Calculated properties

According to PW91, L12 MnPd3 in Pm-3m has a density of states N(E) averaged over approximately E_F ± 0.2 eV of 0.918 states/eV per atom, a mean magnitude of the group velocity on the Fermi surface of 3.542 10⁵ m/s, a spin polarisation near the Fermi level of -17.12 % and a largest atomic spin magnetic moment of 3.975 μ_B. In experiments on MnPd3 (long-period Cu3Au-type superlattice, I4/mmm), the ordered moment is 4.1 μB (powder, for Mn, neutron diffraction). At the DFT-PBEsol level, trigonal ordered Ga0.5Al0.5Bi in #156 shows a density of states N(E) averaged over approximately E_F ± 0.2 eV of 0.045 states/eV per atom, a G_H of 21.47 GPa, a VRH-averaged elastic modulus E of 55.14 GPa, an elastic stiffness constant C11 of 73.87 GPa, an elastic stiffness constant C12 of 31.27 GPa and an elastic stiffness constant C13 of 21.27 GPa. According to DFT-r2SCAN, monoclinic ordered Sn0.4Si0.6 in #8 (-2% (001) biaxial strain) (remark: doubtful) has a density of states N(E) averaged over approximately E_F ± 0.2 eV of 0.062 states/eV per atom. At the DFT-PBEsol level, tetragonal Cd1 O2 Sn1 in #123 shows a density of states N(E) averaged over approximately E_F ± 0.2 eV of 0.123 states/eV per atom, a G_H of 36.67 GPa, a VRH-averaged elastic modulus E of 100.1 GPa, an elastic stiffness constant C11 of 164.0 GPa, an elastic stiffness constant C12 of 111.9 GPa and an elastic stiffness constant C13 of 90.47 GPa. At the DFT (LDA) level, face-centered cubic Pd shows a density of states N(E) averaged over approximately E_F ± 0.2 eV of 2.061 states/eV per atom, a mean magnitude of the group velocity on the Fermi surface of 3.034 10⁵ m/s, a G_H of 59.53 GPa, a VRH-averaged elastic modulus E of 164.7 GPa, an elastic stiffness constant C11 of 275.4 GPa and an elastic stiffness constant C12 of 213.9 GPa. In the lab, it shows a shear modulus of 48.3 GPa, a Young's modulus of 115 GPa (fcc, 293 K, static), a C11 of 224 GPa (fcc) and a C12 of 176.1 GPa (0 K, low-temperature limit). At the DFT-PBE level, monoclinic ordered PdSi0.5Ge0.5 in #4 (uniaxial ε_[010] = -3%, ε_⊥ = 0) shows a density of states N(E) averaged over approximately E_F ± 0.2 eV of 0.300 states/eV per atom, a strain-induced change in total energy of 10.98 meV atom⁻¹ and a uniaxial stress σ (positive in tension) of -7.795 GPa. According to DFT (LDA), PbGe5 in P3m1 has a density of states N(E) averaged over approximately E_F ± 0.2 eV of 0.139 states/eV per atom. At the DFT (LDA) level, Co2Cu in I4/mcm shows a density of states N(E) averaged over approximately E_F ± 0.2 eV of 1.241 states/eV per atom, a spin polarisation near the Fermi level of -72.01 % and a largest atomic spin magnetic moment of 1.609 μ_B. According to DFT-PBEsol, monoclinic C4 Nb1 Ta2 Ti1 in #10 (+0.75% (001) biaxial strain) has a density of states N(E) averaged over approximately E_F ± 0.2 eV of 0.343 states/eV per atom, a strain-induced change in total energy of 2.252 meV atom⁻¹ and an average in-plane stress (tensile positive) of 4.529 GPa. According to MS2, a nanosheet of Fe1 Se1 (remark: doubtful) has a density of states N(E) averaged over approximately E_F ± 0.2 eV of 0.673 states/eV per atom. According to DFT (LDA), AgIn in P-6m2 (+1% uniaxial strain along [11-20]) has a density of states N(E) averaged over approximately E_F ± 0.2 eV of 0.277 states/eV per atom, a strain-induced change in total energy of 0.305 meV atom⁻¹ and a uniaxial stress σ (positive in tension) of 0.513 GPa. At the DFT (LDA) level, trigonal ordered W0.25Mo0.75N in #164 (uniaxial ε_[1-100] = +2%, ε_⊥ = 0) shows a density of states N(E) averaged over approximately E_F ± 0.2 eV of 0.439 states/eV per atom, a strain-induced change in total energy of 6.842 meV atom⁻¹ and a uniaxial stress σ (positive in tension) of 12.24 GPa. At the DFT-PBEsol level, Bi2NbTe3 in P-3m1 (remark: doubtful) shows a density of states N(E) averaged over approximately E_F ± 0.2 eV of 1.021 states/eV per atom. At the rev-vdW-DF2 level, tetragonal Pb4 Se1 Sn1 Te4 in #99 (remark: doubtful) shows a density of states N(E) averaged over approximately E_F ± 0.2 eV of 0.463 states/eV per atom. At the DFT-PBE level, orthorhombic Fe1 Ni1 Pd1 Pt1 in #47 shows a density of states N(E) averaged over approximately E_F ± 0.2 eV of 0.876 states/eV per atom, a spin polarisation near the Fermi level of -56.41 %, a G_H of 81.50 GPa, a VRH-averaged elastic modulus E of 214.3 GPa and a largest atomic spin magnetic moment of 3.185 μ_B. At the DFT-PBE level, monoclinic Ga2 Pt3 Sn2 in #8 shows a density of states N(E) averaged over approximately E_F ± 0.2 eV of 0.407 states/eV per atom. At the TPSS level, In2AlAsSb2 in F222 (-1.5% biaxial strain in the (001) plane) shows a density of states N(E) averaged over approximately E_F ± 0.2 eV of 0.416 states/eV per atom and an average in-plane stress (tensile positive) of -1.671 GPa. At the DFT-PBE level, tetragonal Fe3 Mn1 Ni4 in #139 (uniaxial strain ∥ [001]: +1%) shows a density of states N(E) averaged over approximately E_F ± 0.2 eV of 0.936 states/eV per atom, a spin polarisation near the Fermi level of -22.15 %, a largest atomic spin magnetic moment of 2.930 μ_B, a strain-induced change in total energy of 0.672 meV atom⁻¹ and a uniaxial stress σ (positive in tension) of 1.206 GPa. At the optB86b-vdW level, orthorhombic Co1 Ni1 Pd1 Pt1 in #47 shows a density of states N(E) averaged over approximately E_F ± 0.2 eV of 1.413 states/eV per atom, a mean magnitude of the group velocity on the Fermi surface of 2.572 10⁵ m/s, a spin polarisation near the Fermi level of -71.06 % and a largest atomic spin magnetic moment of 1.873 μ_B. According to DFT (LDA), trigonal Cu1 Hf1 N2 in #156 (uniaxial ε_[0001] = -4.5%, ε_⊥ = 0) has a density of states N(E) averaged over approximately E_F ± 0.2 eV of 0.799 states/eV per atom, a mean magnitude of the group velocity on the Fermi surface of 2.768 10⁵ m/s and a strain-induced change in total energy of 30.59 meV atom⁻¹. According to DFT-PBE, monoclinic Ge2 Ni3 Pt1 Si2 in #6 ((001) in-plane biaxial strain of +1.5%, no out-of-plane cell relaxation) has a density of states N(E) averaged over approximately E_F ± 0.2 eV of 0.313 states/eV per atom, a strain-induced change in total energy of 6.421 meV atom⁻¹ and an average in-plane stress (tensile positive) of 4.808 GPa. At the DFT-PBEsol level, β′-CdAg shows a density of states N(E) averaged over approximately E_F ± 0.2 eV of 0.250 states/eV per atom, a G_H of 21.15 GPa, a VRH-averaged elastic modulus E of 59.17 GPa, an elastic stiffness constant C11 of 101.2 GPa, an elastic stiffness constant C12 of 95.87 GPa and an elastic stiffness constant C44 of 58.29 GPa. At the DFT-PBE level, monoclinic Pb1 Ru2 Si1 in #4 shows a density of states N(E) averaged over approximately E_F ± 0.2 eV of 0.635 states/eV per atom. At the DFT-r2SCAN level, cubic Ba1 O6 Pb1 S1 in #216 shows a density of states N(E) averaged over approximately E_F ± 0.2 eV of 1.304 states/eV per atom. According to DFT (LDA), cubic As1 Se1 in #225 (constrained to the AsTe lattice) (remark: doubtful) has a density of states N(E) averaged over approximately E_F ± 0.2 eV of 0.729 states/eV per atom and a mean magnitude of the group velocity on the Fermi surface of 11.74 10⁵ m/s. According to r2SCAN+D3(BJ), orthorhombic As1 Ga3 N2 in #44 has a density of states N(E) averaged over approximately E_F ± 0.2 eV of 0.027 states/eV per atom. At the revPBE level, hexagonal Nb1 S1 Se1 in #187 shows a density of states N(E) averaged over approximately E_F ± 0.2 eV of 0.879 states/eV per atom. At the LDA (VWN) level, trigonal C3 Hf2 Ti1 in #164 (-1.5% (0001) biaxial strain) shows a density of states N(E) averaged over approximately E_F ± 0.2 eV of 0.152 states/eV per atom. At the PBE+D3(BJ) level, tetragonal Cu1 In1 O2 in #99 shows a density of states N(E) averaged over approximately E_F ± 0.2 eV of 0.301 states/eV per atom and a mean magnitude of the group velocity on the Fermi surface of 5.561 10⁵ m/s. At the DFT-PBE level, hcp Cd in #194 (at 6 GPa) shows a density of states N(E) averaged over approximately E_F ± 0.2 eV of 0.196 states/eV per atom and a mean magnitude of the group velocity on the Fermi surface of 14.29 10⁵ m/s. At the DFT (LDA) level, L12 ScAl3 (-1.5% (001) biaxial strain) shows a density of states N(E) averaged over approximately E_F ± 0.2 eV of 0.324 states/eV per atom and a mean magnitude of the group velocity on the Fermi surface of 7.193 10⁵ m/s. At the DFT-PBEsol level, monoclinic Ga1 Nb1 Se4 in #10 (-0.8% (100) biaxial strain) shows a density of states N(E) averaged over approximately E_F ± 0.2 eV of 0.339 states/eV per atom.